crystal	space group	system	lab value	functional	remark	result
SrCa3Ru2Ga2	No. 8	-	-	r2SCAN	-	average volume per atom 29.8 Å³/atom
MoAu2	No. 63	-	-	EAM (force field)	without LO-TO splitting	ω_max(Γ) 159 cm⁻¹
lead metastannate (PbSnO3)	No. 148	ε_[1-100] = +1.5%, uniaxial	unstrained PbSnO3 (Fd-3m): band gap 2.8 eV (powder, UV-vis diffuse reflectance)	HSE06	-	computed lowest direct band-gap energy E_dir 4.314 eV
AgNi2VS4	No. 111	-1% (001) biaxial strain	-	HSE06	-	largest atomic spin magnetic moment 0.905 μ_B
Ti5Pd2	I4/mmm	-	-	PET-OMat-S (machine-learned potential)	-	K_0 117 GPa
MnCu4Al5	No. 123	-0.75% (100) biaxial strain	-	GAM	-	computed energy gap 0.00 eV
Au2InSn	No. 59	relaxed from P21/m	-	PBEsol	-	average volume per atom 22.1 Å³/atom
PdCu2Al3	No. 123	-1.6% (001) biaxial strain	-	MACE-MPA-0 (machine-learned potential)	-	elastic strain energy 1.942 meV per atom; average in-plane stress (σ_xx + σ_yy)/2 (tensile > 0) -1.287 GPa
C10H10F6ClN2P	No. 12	-	-	rVV10	doubtful	hole effective mass m_h* harmonically averaged over directions 6.334 m0
La2Y4Li5Cd	No. 139	-	-	PBEsol	-	electronic DOS in a window of about ±0.4 eV centered on the Fermi energy 1.202 states/eV per atom
SnPd2SeS2	C2/m	-	-	PET-OMat-S (machine-learned potential)	-	formation enthalpy -0.37 eV/atom
Ga8In4AsPSb10	No. 8	-	-	r2SCAN	-	mass per unit volume 5.456 g/cm3; mean nearest-neighbour (NN) spacing 2.635 Å; a-axis lattice constant 43.67 Å; b lattice parameter 4.375 Å; c-axis length 7.571 Å; β angle of the conventional unit cell 99.95 deg